Q: What does PET-OMat-S+D3(BJ) (machine-learned potential) give for WZ AlAs (at 2 GPa)?
A: The atomic volume is 22.2 Å3/atom.
Experimentally, AlAs (F-43m) at ambient pressure has a volume of 22.67 Å³/atom (diffraction).

Task: estimate the PBEsol result for CdZn₅STe₄Se (Cm).
Answer: CBM effective mass 0.10 m0

Task: estimate the r2SCAN result for RuCu (I4₁/amd).
Answer: room-temperature resistivity 26.1 uOhm cm

Task: estimate the r2SCAN result for LaCo₄Al₃ (R-3m) (using the LaPt₄Al₃ cell parameters) (remark: without LO-TO splitting).
Answer: top zone-centre optical mode 380 cm^-1